Computed values

## CrHfN2 in P4/mmm
MS2 results
remark: doubtful: it includes the strain energy of another functional's geometry
formation energy from the elements: -1.2 eV atom⁻¹

## tetragonal MnFeCo3Ni3 in P-4m2, no. 115, +2% biaxial strain in the (001) plane
revTPSS results
magnetic moment per atom: 1.6 μB per atom

## orthorhombic AuTe2Cl in Cmcm, no. 63, at 1.5 GPa
DFT-PBE results
atomic volume: 27 Å^3/atom
experimental value: AuTe2Cl (Cmcm) at ambient pressure: volume = 26.16 Å³/atom (diffraction)

## trigonal Hf3W3Al2C4 in P3m1, no. 156
DFT-PBEsol results
atomic volume: 13 Å^3/atom

## orthorhombic MoAg in Cmmm, no. 65
PET-OMat-S (machine-learned potential) results
atomic volume: 16 Å^3/atom

## cubic Na3AgO in Pm-3m, no. 221
DFT-PBEsol results
remark: doubtful
mean high-frequency relative permittivity: 8.307
n_avg (long-wavelength limit, mean over directions): 2.882

## Ag6CSe in P-6m2
DFT-PBEsol results
DOS within ~0.2 eV of EF: 0.284 states/eV per atom

## monoclinic HfSi3O8 in P2/m, no. 10
rSCAN results
remark: doubtful: it includes the strain energy of another functional's geometry
formation energy from the elements: -3.0 eV atom⁻¹

## orthorhombic Hg2TeO3 in Pma2, no. 28, at 2 GPa
GLLB-SC results
theoretical bandgap energy: 2.7 eV

## monoclinic Sb2O5 in P21/c, no. 14, +0.8% biaxial strain in the (100) plane
DFT (r2SCAN) results
longest O bond length in the first coordination shell: 2.150 angstrom
out-of-plane strain normal to (100): -0.612 %

## rhombohedral ordered YTe0.5Se0.5 in R-3m, no. 166
DFT-PBE results
theoretical bandgap energy: 0.0 eV

## rhombohedral LaAl3O6 in R3, no. 146
DFT-PBE results
Voigt–Reuss–Hill shear modulus: 96.43 GPa
isotropic Young's modulus in the Voigt–Reuss–Hill (VRH) scheme: 245.4 GPa
C11: 352.1 GPa
C12: 125.8 GPa
C13: 84.30 GPa

## cubic Cs2AgInBr6
PBE+D3(BJ) results
remark: doubtful: the gap is so narrow that the bands may be crossed or inverted
theoretical bandgap energy: 0.1 eV
experimental value: optical gap = 2.36 eV (powder, diffuse reflectance)

## Hg2SeTe in P3m1
DFT (r2SCAN) results
formation energy from the elements: -0.2 eV atom⁻¹

## Sn2GeGa5 in P3m1
BLYP results
remark: doubtful: it includes the strain energy of another functional's geometry
formation energy from the elements: 0.1 eV atom⁻¹

## cubic HoAs in Fm-3m, no. 225, -3% biaxial strain in the (110) plane
DFT-PBE results
remark: not the ground state; doubtful
DOS within ~0.2 eV of EF: 8.389 states/eV per atom
spin polarization near the Fermi level: -97.24 %